Calculated properties

When GeSe (Pnma) is measured, a = 10.818, b = 3.833, c = 4.388 Å (powder XRD, on the paper's own axes) and the density is 5.6 g/cm³.
Q: What does r²SCAN+rVV10 give for alpha-GeSe?
A: The lattice parameter a is 11.03 angstrom, the unit-cell edge length b is 3.805 angstrom, the density is 5.312 g/cm^3, the mean nearest-neighbour distance is 2.554 angstrom and the mean separation ⟨d⟩ between germanium and its 3 closest neighbors is 2.561 angstrom.

Q: What does AM05 give for a neutral interstitial carbon atom ($\mathrm{C_{i}}$) in Ni$_4$Ru [I4/m] (30-atom cell, Ru-rich) (remark: doubtful: it includes the strain energy of another functional's geometry)?
A: The energy of formation is 0.53 eV.

Task: estimate the GGA-PBEsol result for nickel substituting for platinum ($\mathrm{Ni_{Pt}}$) (site 1 of 2) in AlPt$_3$ [I4/mcm] (1 in 24).
Answer: DOS near E$_F$ (about ±0.4 eV) 0.571 states/eV per atom

Task: estimate the GGA-PBEsol result for TiZr$_2$HfS$_6$O$_2$ [C2].
Answer: effective mass of electrons 0.41 mₑ

Task: estimate the SOGGA result for tantalum substituting for hafnium ($\mathrm{Ta_{Hf}}$) in Hf$_2$AsP [R-3m] (1 in 32).
Answer: DOS near E$_F$ (about ±0.4 eV) 0.385 states/eV per atom

Task: estimate the PBEsol+DMFT result for Al$_3$Ag$_3$Co$_2$ [Cm].
Answer: highest long-lived on-site d-electron moment in the paramagnetic (PM) phase 0.802 Bohr magnetons, maximum instantaneous local moment of a d shell 1.556 Bohr magnetons and mass enhancement factor 1.977

Q: What does PET-OMAD-S (machine-learned potential) give for BaPtZn3 [I4mm]?
A: The G$_{VRH}$ is 19.89 GPa, the aggregate Young's modulus Y (VRH) is 53.85 GPa, the single-crystal elastic constant C11 is 90.40 GPa, the single-crystal elastic constant C12 is 34.58 GPa, the single-crystal elastic constant C13 is 54.70 GPa and the single-crystal elastic constant C33 is 86.09 GPa.

Q: What does r²SCAN+D3(BJ) give for arsenic substituting for selenium ($\mathrm{As_{Se}}$) (site 6 of 6) in TaSnTiSe$_6$ [P3m1] (1 in 24)?
A: The DOS near E$_F$ (about ±0.4 eV) is 0.306 states/eV per atom.

Q: What does r²SCAN give for Mn substituting for Ni (next to 8 Ni and 4 Pt) in FePt3Ni12 [Fmmm] (1 in 24)?
A: The DOS near E$_F$ (about ±0.4 eV) is 0.916 states/eV per atom, the DOS spin polarization near E$_F$ is -65.49 %, the total magnetic moment per cell is 30.28 Bohr magnetons and the largest on-site spin moment is 3.812 Bohr magnetons.

Task: estimate the GGA-PBEsol result for tin substituting for gallium ($\mathrm{Sn_{Ga}}$) in Ga$_2$Se$_5$ [I4/m] (1 in 8).
Answer: substitution energy E$_{sub}$ 1.24 eV

Task: estimate the r²SCAN+rVV10 result for Ni$_{15}$CoFe$_4$ [P4/mmm].
Answer: DOS near E$_F$ (about ±0.4 eV) 0.713 states/eV per atom, DOS spin polarization near E$_F$ -62.34 % and largest on-site spin moment 3.197 Bohr magnetons

Q: What does r²SCAN give for the (100) surface of TiCu4 [Pnma] (6.7 Å film)?
A: The mean nearest-neighbour distance is 2.472 angstrom, the vertical distance between the film's topmost and bottommost nuclei is 5.225 angstrom and the shortest interatomic distance is 2.411 angstrom.